tantala (Ta2O5) [Cmmm], (110) surface, 11.1 Å film by GGA-PBE → calculated band gap 2.53 eV; vs measured: bulk Ta2O5 (phase not stated): band gap 4.1 eV (approximate value)
In2Al3P3As2 [R3m], (11-20) surface, 8.1 Å film by LAK → ionization energy 5.79 eV
hexagonal zinc telluride [P63mc], (11-20) surface, 6.4 Å film by GGA-PBE → calculated band gap 1.96 eV; vs measured: ZnTe (P63mc): optical gap 3.13 eV (nanostructure, 1.5 nm, (11-20) face, UV-Vis absorption)
HgZnTe2 [R3m], (11-20) surface, 8.9 Å film by GGA-PBEsol → ionization energy 5.09 eV